Simulation summary

* FeO8SbSn2 (Cmmm): r²SCAN+U average volume per atom 11.6 Å³/atom
* K2PdP2 (potassium palladium phosphide) (Cmcm): r²SCAN+rVV10 average volume per atom 26.4 Å³/atom [observed: volume 26.05 Å³/atom (diffraction)]
* La4AuIn intermetallic (P4/mmm): PBEsol average volume per atom 29.1 Å³/atom
* Ga2Na2P4Si (P-421m): r2SCAN average volume per atom 19.8 Å³/atom
* N2OSi2 (Imm2): r2SCAN average volume per atom 12.0 Å³/atom [observed: N2OSi2 (Cmc21): volume 11.76 Å³/atom (diffraction)]
* KNa2O4P (P-421c): r2SCAN average volume per atom 13.8 Å³/atom
* LaFe3CoSb12 (R-3): r2SCAN average volume per atom 22.3 Å³/atom
* Sr8Au3Si12 (strontium gold silicide) (Cmm2): r2SCAN average volume per atom 24.4 Å³/atom